Calculated properties

Task: estimate the rev-vdW-DF2 result for W2Mo [#69].
Answer: DOS within ~0.2 eV of EF 0.501 states/eV per atom and Fermi velocity averaged over the Fermi surface 7.826 10⁵ m/s

Q: What does PBEsol give for Ag2PdPbO4 [#119] (at 3 GPa)?
A: The V/N is 13.0 Å^3/atom.

Task: estimate the PBE result for zincblende silicon carbide (-0.5% biaxial strain in the (001) plane) (remark: without LO-TO splitting).
Answer: maximum zone-center phonon frequency (no LO-TO splitting) 782 cm-1
As measured, unstrained SiC (3C (zinc blende), F-43m) has a highest zone-centre phonon of 797.5 cm⁻¹ (292 K, FTIR reflectance).

Task: estimate the PBEsol result for Ca2TiCoO6 [#123].
Answer: heat of formation -2.51 eV per atom

Task: estimate the LDA result for CoPd3 [P4/mmm] (at 4 GPa).
Answer: magnetic moment 0.64 μ_B/atom
When CoPd3 (phase not stated) at ambient pressure is measured, the saturation moment per atom is 0.84 μB.

Task: estimate the WC result for InAlN2 [#156].
Answer: V/N 12.9 Å^3/atom

Task: estimate the PBE result for CsGaOSe [#25] (at 2 GPa).
Answer: DOS within ~0.2 eV of EF 0.191 states/eV per atom and Fermi velocity averaged over the Fermi surface 3.340 10⁵ m/s

Task: estimate the PBEsol result for wurtzite SiGe [P63mc] (-1.5% uniaxial strain along [1-100]).
Answer: energy relative to the unstrained structure 2.373 meV per atom and uniaxial stress (tension positive) -2.337 GPa

Task: estimate the LAK result for Ni2H [R-3m] (+1% uniaxial strain along [0001]) (remark: doubtful).
Answer: V/N 8.2 Å^3/atom

Task: estimate the PET-OMat-S+D3(BJ) (machine-learned potential) result for WS2 (tungsten disulfide) [#194] (+0.75% uniaxial strain along [1-100]).
Answer: energy relative to the unstrained structure 0.652 meV per atom and uniaxial stress (tension positive) 1.595 GPa

Task: estimate the PET-OMAD-S (machine-learned potential) result for Ge3N4 (germanium nitride) [#159] (+1% biaxial strain in the (10-10) plane).
Answer: V/N 12.6 Å^3/atom

Task: estimate the r2SCAN result for orthorhombic tridymite (silica) [#20].
Answer: V/N 14.9 Å^3/atom
Experimentally, it has a volume of 15.08 Å³/atom (diffraction).

Task: estimate the SevenNet-0 (machine-learned potential) result for SmZnSi [P4/nmm] (-4.5% uniaxial strain along [100]).
Answer: energy relative to the unstrained structure 6.827 meV per atom and uniaxial stress (tension positive) -2.387 GPa

Q: What does PET-MAD-S 1.6 (machine-learned potential) give for Ti2CN [#166] (+0.8% uniaxial strain along [0001])?
A: The energy relative to the unstrained structure is 0.716 meV per atom and the uniaxial stress (tension positive) is 2.937 GPa.

Task: estimate the PBE result for InAlBi2 [#156].
Answer: heat of formation 0.05 eV per atom

Q: What does PBEsol give for TiMn3O6 [#146]?
A: The heat of formation is -2.05 eV per atom.